Simulation summary

HISS predicts that Ag4OBrI in I4mm has a calculated bandgap of 1.58 eV.
HSE06 gives SiGe2S6 in Fdd2 a calculated bandgap of 3.47 eV.
r²SCAN+SOC predicts that La3GeSeS in C2 has a calculated bandgap of 0.00 eV.
HSE06 gives TlInS2 in R3m a calculated bandgap of 1.43 eV. In the lab, TlInS2 (monoclinic layered, C2/c) shows a band gap of 2.23 eV (300 K, optical measurements).
LDA gives 3R-WSe2 a calculated bandgap of 0.89 eV. Experiment gives WSe2 (2H, P63/mmc) a band gap of 1.2 eV (bulk, indirect).
LDA predicts that Hf2TaSe4Te2 in P3m1 (+1% uniaxial strain along [1-100]) has a calculated bandgap of 0.00 eV.
vdW-DF-cx gives Zn6MgSe5Te2 in R3m a calculated bandgap of 0.27 eV.
HSE06 gives Al in Pm-3n a calculated bandgap of 0.00 eV. Experimentally, Al (Fm-3m) has a band gap of 0 eV (a metal, no gap).
N12-SX predicts that Sr2Ge4Sb3As in Cm has a calculated bandgap of 0.25 eV.
rVV10 gives Te2PtS6 in C2/m a calculated bandgap of 0.42 eV.
r²SCAN gives Ag3Fe3O4 in R-3m (remark: not the ground state) a calculated bandgap of 0.00 eV.
WC+SOC predicts that Ag3CaB in P-6m2 has a calculated bandgap of 0.00 eV.
PBEsol+DMFT predicts that MgTiGa2 in P4/mmm (+1.6% uniaxial strain along [001]) has a calculated bandgap of 0.00 eV.
v2-sregTM gives NaYAs2O7 in C2 (-2% uniaxial strain along [100]) a calculated bandgap of 4.13 eV.
LDA gives Al5PAs2Sb2 in Imm2 a calculated bandgap of 0.91 eV.
DD-RSH-CAM gives Ca2SrO3 in Immm a calculated bandgap of 5.56 eV.
PBEsol+DMFT gives Mo3WS6Te2 in P3m1 (-1.2% biaxial strain in the (0001) plane) a calculated bandgap of 0.52 eV.
HSE06 predicts that Cr3V5 in R32 has a calculated bandgap of 0.00 eV.
HSE06 gives CuPdLaCa in F-43m a calculated bandgap of 0.00 eV.
rMS-RPBEl predicts that Si7C in P-4m2 (at 10 GPa) has a calculated bandgap of 0.00 eV.
rVV10 predicts that Ga2TeS4 in C2/m has a calculated bandgap of 1.14 eV.
LDA predicts that NbAgIn2 in P4/mmm has a calculated bandgap of 0.00 eV.
PBEsol predicts that RhBa4AsCl2 in P2/m has a calculated bandgap of 0.81 eV.
HSE06 predicts that polar orthorhombic HfO2 in Pca2_1 (-1% biaxial strain in the (001) plane) has a calculated bandgap of 6.03 eV. Experiment gives unstrained HfO2 (monoclinic, P21/c) a band gap of 6.0 eV (approximate).
WC gives InBN2 in P-4m2 (+1.5% uniaxial strain along [001]) a calculated bandgap of 0.66 eV.
HLE16 predicts that AlGeS in R-3m has a calculated bandgap of 0.91 eV.
PBEsol+DMFT gives PdF4 in Fdd2 (+0.8% biaxial strain in the (001) plane) a calculated bandgap of 2.46 eV.
HSE06 gives MoW2GeC4 in P3m1 (+1% biaxial strain in the (11-20) plane, other dimensions held) a calculated bandgap of 0.00 eV.
vdW-DF3-opt2 gives K2TeS3 in Cc a calculated bandgap of 2.28 eV.
r²SCANh predicts that CaGeF6 in Fm-3m (at 4 GPa) has a calculated bandgap of 8.79 eV.
PBEsol gives AgCoSc2 in P4/mmm a calculated bandgap of 0.00 eV.
B3PW91 gives Ge5Si in I-4m2 (+1.6% biaxial strain in the (001) plane, other dimensions held) (remark: doubtful: the k-mesh, or the interpolation on it, may be too coarse) a calculated bandgap of 1.05 eV.